Calculated properties

DFT (PBEsol) predicts that a (1 0 0) slab of LaCo2Ga5 [Immm, orthorhombic] (d_slab = 9.9 Å) has a work function of 4.29 eV.
MACE-MPA-0 (machine-learned potential) predicts that Ru2Co4PtGeSi4 [I4mm] has a bulk modulus of 205 GPa.
optPBE-vdW gives Au substituting for Sn in A15 V3Sn [Pm-3n] (1 in 8) a density of states within about 0.4 eV of the Fermi level of 1.367 states/eV per atom.
r2SCAN+D3(BJ)-ATM gives a (0 0 1) slab of SrTcO3 [C2/m, monoclinic] (d_slab = 12.3 Å) a surface energy of 1.23 J/m2.
r2SCAN+SOC predicts that Pt3Si [C2/m, monoclinic] (remark: doubtful: it includes the strain energy of another functional's geometry) has a formation energy of -0.49 eV/atom. Experimentally, Pt3Si (phase not stated) has a formation enthalpy of -211 kJ/mol (298 K).
DFT (r2SCAN) predicts that Ba3SrCa2O6 [P-62m, hexagonal] has a volume of 17.6 Å³/atom.
DFT (PBEsol) predicts that a (1 0 0) slab of LaPdAuGe2 [P4/nmm, tetragonal] (d_slab = 4.4 Å) has a surface energy of 1.18 J/m2.
TASK predicts that a Pt substitutional on Mg (PtMg) in pyrite-type magnesium dioxide (25% Pt-doped) has a calculated widest gap near the Fermi level of 1.761 eV and a calculated gap between filled and empty levels of 0.000 eV. When MgO2 (Pa-3) is measured, the optical gap is 4.41 eV (nanostructure, UV-Vis absorption).